Compound  Space group  System  Method  Remark  Calculated band-gap energy [eV]  expt.
Gd3GaO  Pm-3m  -3.6% uniaxial strain along [001], other dimensions held  HSE06  not the ground state  0.0  -
potassium silver cadmium sulfide KAgCdS2  P2/c  -  LDA  -  1.9  KAgCdS2 (alloy, P-3m1): band gap 1.92 eV (diffuse reflectance)
cesium calcium copper selenide CsCaCuSe2  Cmme  -  HSE06  -  3.2  -
hafnium tantalum gallium carbide HfTaGaC  P-3m1  biaxially strained by +0.5% in the (11-20) plane  HSE06  -  0.0  -
rubidium rhodium selenide RbRhSe2  R-3m  -  evGW0@r2SCAN  -  1.5  -
indium gallium aluminum antimonide In3GaAl2Sb6  Pmm2  -  HISS  -  1.3  -
copper gold aluminum oxide CuAuAl2O4  P-6m2  1:1 superlattice  RS-DDH  -  2.2  -
Ca3AlO4F  I4/mcm  on the lattice of Sr3AlO4F  DD-r2SCANH  -  6.7  -
tetradymite (Bi2Te2S)  R-3m  under uniaxial strain of -3% in the [11-20] direction  r2SCAN+rVV10+SOC  -  0.2  unstrained Bi2Te2S (R-3m): band gap 0.22 eV (polycrystal, from the Seebeck coefficient against temperature)
cadmium zinc telluride CdZn3Te4  R3m  under uniaxial strain of +1.5% in the [11-20] direction  HSE06  -  1.9  -
V6CuNi  Pm-3  -  LDA  -  0.0  -
silver copper thallium sulfide AgCuTl2S4  I-42m  biaxially strained by +1.2% in the (001) plane  PBEsol  -  0.0  -
strontium copper silver arsenide Sr3CuAg2As3  R32  biaxially strained by -2% in the (10-10) plane  HSE12s  -  0.0  -
Ag-Cu compound Ag2Cu  I4/mmm  -  HISS  -  0.0  -
Ag2MgSiS4  P-42m  -  HSE06  -  2.4  -
cadmium zinc telluride Cd2Zn3Te5  I-4m2  -  HSE03  -  1.7  Cd0.4Zn0.6Te (alloy, zinc blende, F-43m): optical gap 1.7 eV (film, direct; thermally evaporated, annealed at 400 C in Ar, UV-VIS-NIR spectroscopy)
magnesium mercury zinc telluride MgHgZn2Te4  P3m1  biaxially strained by -3% in the (0001) plane  WC  -  0.3  -
CO  Pnma  -  rVV10  -  5.0  -
calcium cobalt oxide Ca3CoO6  C2/m  -  PBEsol  -  0.0  -
K2CaH3F  Immm  +1% biaxial strain in the (001) plane  HSE06  -  4.4  -
rhombohedral Al4C3  R-3m  +2.25% [1-100]/[0001] shear strain  mBEEF  -  1.8  unstrained Al4C3 (R-3m): band gap 3.0 eV (approximate value)
HfTaIn4  P4/mmm  -  HSE06  -  0.0  -
tungsten zirconium titanium nitride W2ZrTiN4  P3m1  -  HSE06  -  0.0  -
La2B2O4SeS  Cm  -  PBEsol  -  2.6  -